crystal	space group	system	theory	remark	highest Γ-point phonon frequency [cm-1]	experimental value
MgAgCu2	P4/mmm	-	PET-OMat-S (machine-learned potential)	without LO-TO splitting	275	-
β-Ga2O3	C2/m	under an applied pressure of 5 GPa	DFT (r2SCAN)	without LO-TO splitting	784	Ga2O3 (C2/m): highest zone-centre phonon 767 cm⁻¹ (at room temperature, by Raman scattering, on a single crystal)
MoAs2	C2/m	+2.25% [001]/[010] shear strain	DFT (PBEsol)	without LO-TO splitting	308	-
MgHgZn2Te4	P3m1	-	MACE-MPA-0+D3(BJ) (machine-learned potential)	without LO-TO splitting	263	-
V3Mn	P4/mmm	-	hybrid DFT (HSE06)	without LO-TO splitting	345	-
Te4Sb3AsCl4	Cm	-2% equibiaxial strain in (001)	rVV10	without LO-TO splitting	200	-
anti-CdCl2-type Y2C	-	+0.8% equibiaxial strain in (0001)	BEEF-vdW	without LO-TO splitting	370	-
Mg2Pb2SnS5	R3m	under an applied pressure of 2 GPa	PET-MAD-S 1.6 (machine-learned potential)	without LO-TO splitting	334	-
ordered Cd0.25Zn0.5Hg0.25Se0.25Te0.75	Cm	+2% (001) biaxial strain, out-of-plane dimension fixed	DFT (r2SCAN)	without LO-TO splitting	169	-
Y2NiIn	P4/mmm	-	MACE-MPA-0 (machine-learned potential)	without LO-TO splitting	145	-
SrCaMgP2	Cmc2_1	-	DFT (r2SCAN)	without LO-TO splitting	348	-
ordered Al2Zr0.5Ti0.5O5	Amm2	-	DFT (r2SCAN)	without LO-TO splitting	876	-
MgAgZn2	I4/mmm	-	hybrid DFT (HSE06)	without LO-TO splitting	241	-
RbPtO6I	P312	-	DFT (PBEsol)	without LO-TO splitting	645	-
Cd2SnPbGe2P2As2	P1	+1.6% (100) biaxial strain, out-of-plane dimension fixed	DFT (PBEsol)	without LO-TO splitting	308	-
Mg5ZnTe6	P-31m	-2% uniaxial strain along [0001]	PET-MAD-S 1.6 (machine-learned potential)	without LO-TO splitting	298	-
WRu2Ga	P4/mmm	-	hybrid DFT (HSE06)	without LO-TO splitting	234	-
Al2S2IBr	Cm	+2.4% shear strain between [010] and [100]	r2SCAN+D3(BJ)	without LO-TO splitting	493	-
ordered Cd0.5Hg0.5Se	Cm	+1.5% equibiaxial strain in (001)	N12	without LO-TO splitting	172	-
ordered Ge0.2Si0.8C	P3m1	-	PET-MAD-S 1.6 (machine-learned potential)	without LO-TO splitting	905	-
ordered RuSi0.5Ge1.5	P3m1	-	DFT (PBEsol)	without LO-TO splitting	312	-
AgCu6Si	P-6m2	-	PET-MAD-S 1.6 (machine-learned potential)	without LO-TO splitting	253	-
Tl2PbI4	C2/m	-	MACE-MPA-0 (machine-learned potential)	without LO-TO splitting	91	-
MgMoN2	P6_3/mmc	+2.25% [0001]/[11-20] shear strain	DFT (r2SCAN)	without LO-TO splitting	795	-
MoPt2Ni	P4/mmm	-	DFT (r2SCAN)	without LO-TO splitting	193	-
Ba3As2P4N8O6	P-1	-1.2% uniaxial strain along [001]	DFT (r2SCAN)	without LO-TO splitting	1180	-
Au4Sn3	I4/mmm	-	DFT (r2SCAN)	without LO-TO splitting	120	-
NbPd2	Immm	-	rev-vdW-DF2	without LO-TO splitting	195	-
LaYGa2Zn2	P-3m1	-	PET-OMat-S (machine-learned potential)	without LO-TO splitting	203	-
GaCl2I	P-1	at 0.5 GPa	MACE-MPA-0+D3(BJ) (machine-learned potential)	without LO-TO splitting	392	-
ReB2-type RuB2	P6_3/mmc	uniaxial strain ε = +2% along [0001]	hybrid DFT (HSE06)	without LO-TO splitting	700	-
RbHI2	C2/c	-	r2SCAN+rVV10	without LO-TO splitting	859	-